Simulation summary

Al2Ba3O6 (I4/mmm); DFT-r2SCAN; density: 5.73 g/cm³; energy above competing phases: 144 meV/atom; cohesive energy: 5.77 eV/atom
IrFe5 (Cmmm); DFT-r2SCAN; surface energy of the lowest termination of the easiest face: 2.46 J/m²; work function of the lowest termination of the easiest face: 4.92 eV
PrCuO2 (R-3m); DFT-r2SCAN; volume: 18 Å³ per atom [experiment: volume = 17.34 Å³/atom (diffraction)]
La6Ir3Zn (P21/m), (20-1) surface; DFT-r2SCAN; work function: 2.8 eV
Zr5Ge2 (C2/c); DFT-r2SCAN; volume: 21 Å³ per atom
IrNi3Sc2 (R-3m), (10-17)-oriented surface, spin-unpolarized; DFT-r2SCAN; work function: 3.8 eV
CuLa7Br12 (R-3); r2SCAN+rVV10; volume: 34 Å³ per atom
HfIrSn (P-62m); DFT-r2SCAN; volume: 19 Å³ per atom
Sn2IrCa (Cmcm); DFT-r2SCAN; energy of formation: -0.6 eV per atom
AgTiO(PO4) (Pna21); DFT-r2SCAN; bulk modulus: 77 GPa
barium trisulfide (P-42_1m), (101)-oriented surface; the study of adsorption in HSE06+D4 (starting from r2SCAN's structures); adsorption energy of H by HSE06+D4: 0.45 eV
AgCsSe4 (P2_12_12_1); r2SCAN+rVV10; energy of formation: -0.5 eV per atom
PbS (Cmcm); vdW-DF3-opt2; net moment: 0.0 μB per atom
Mg3(BO3)2 (Pnnm); DFT-r2SCAN; elongation of the equilibrium shape: 1.1; flatness of the equilibrium shape: 1.25; share of the equilibrium shape on its main form of face: 43 %; mean surface energy of the equilibrium shape: 1.083 J/m²; formation energy of a 5 nm particle: -2.801 eV per atom; sphericity of the equilibrium shape: 0.91
B3 beryllium sulfide; r2SCAN+rVV10, averaged at 300 K; mean hole mass: 0.67 mₑ
LiSc2Te3 (Immm); DFT-r2SCAN; density: 5.19 g/cm³; energy above competing phases: 35 meV/atom; cohesive energy: 4.09 eV/atom; states at Fermi level: 0.46 per eV per atom